DFT results

We ran PET-OMat-S (machine-learned potential) on ordered Sn$_{0.25}$Si$_{0.75}$O$_{2}$ in C2/m and found that its volume per atom is 9.1 A^3/atom. We ran DFT (PBEsol) on ordered Ga$_{0.625}$Al$_{0.375}$N in Cm (uniaxial strain ∥ [001]: -1%) and found that its volume per atom is 11.0 A^3/atom. We ran PBE+D3(BJ) on ReSSe in P-6m2 (using the WSSe cell parameters) and found that its density of states within about 0.2 eV of the Fermi energy is 0.839 states/eV per atom, its spin polarization P close to the Fermi level is 14.72 % and its maximum atom-resolved spin moment is 0.396 μB. When Zn$_{2}$Pb$_{2}$Se$_{2}$TeS in P3m1 is calculated with DFT (PBEsol) (remark: doubtful), the mean electronic dielectric constant ε$_{∞}$ is 9.197 and the n$_{∞}$ (orientational average) is 3.033. We ran revPBE on fluorite-type SnO$_{2}$ in Fm-3m and found that its volume per atom is 11.4 A^3/atom. When SnO2 (P42/mnm) is measured, the volume is 11.92 Å³/atom (diffraction). We ran WC on the Li-Mg-Pb compound Li$_{2}$MgPb in P6$_{3}$/mmc (remark: without LO-TO splitting) and found that its top zone-centre optical mode is 351 cm⁻¹. When Mg2STe in P4/mmm (at 8 GPa) is calculated with DFT (r2SCAN), the volume per atom is 19.9 A^3/atom. When V4Au5 in I4/mmm is calculated with PET-MAD-S 1.6 (machine-learned potential), the volume per atom is 15.8 A^3/atom. When the Li-Ag-Pb compound LiAg$_{5}$Pb$_{2}$ in Pm is calculated with PET-MAD-S 1.6 (machine-learned potential), the lowest zone-center optical phonon frequency (negative if imaginary) is 49.02 cm⁻¹. We ran DFT (PBE) on Zn$_{3}$Mg$_{2}$Se$_{2}$Te$_{3}$ in R3m and found that its elastic stiffness c13 is 25.69 GPa, its elastic stiffness c33 is 79.83 GPa, its elastic stiffness c44 is 16.36 GPa, its Voigt-Reuss-Hill Poisson ratio ν$_{VRH}$ is 0.307, its longitudinal wave speed c$_{L}$ in a polycrystal is 3.874 km/s and its v$_{t}$ (polycrystal) is 2.046 km/s. When the Fe-Pt-Ni compound Fe$_{2}$PtNi$_{2}$ in Cm is calculated with DFT (PBEsol), the lattice constant a is 8.421 angstrom, the b-axis length is 2.604 angstrom, the unit-cell parameter c is 6.270 angstrom, the density is 11.92 g cm⁻³, the avg. NN distance r$_{NN}$ is 2.478 angstrom and the conventional unit cell angle β is 120.8 deg. We ran DFT (PBEsol) on the manganese nickel fluoride MnNiF$_{4}$ in Cmmm (+2.25% equibiaxial strain in (100), other strain components zero) and found that its maximum atom-resolved spin moment is 4.439 μB, its elastic strain energy is 8.919 meV/atom and its average in-plane normal stress (+ tensile, − compressive) is 5.881 GPa. When anatase TiO$_{2}$ (uniaxial strain ∥ [001]: -1%) is calculated with GFN1-xTB (tight binding), the elastic strain energy is 0.221 meV/atom and the σ$_{uniaxial}$ (tensile > 0) is -0.699 GPa. We ran AM05+U on beta-V$_{2}$Zn$_{2}$O$_{7}$ (+2% (010) biaxial strain) and found that its calculated direct gap E$_{g}$,dir is 2.655 eV. When ordered HgSe$_{0.25}$Te$_{0.75}$ in R3m (uniaxial strain ∥ [0001]: -0.5%) is calculated with MACE-MPA-0+D3(BJ) (machine-learned potential), the volume per atom is 33.9 A^3/atom. We ran PET-OMAD-S (machine-learned potential) on the Ti-Mo-Co compound Ti$_{3}$Mo$_{3}$Co$_{7}$ in R3m (+1.5% (11-20) biaxial strain) and found that its volume per atom is 12.5 A^3/atom.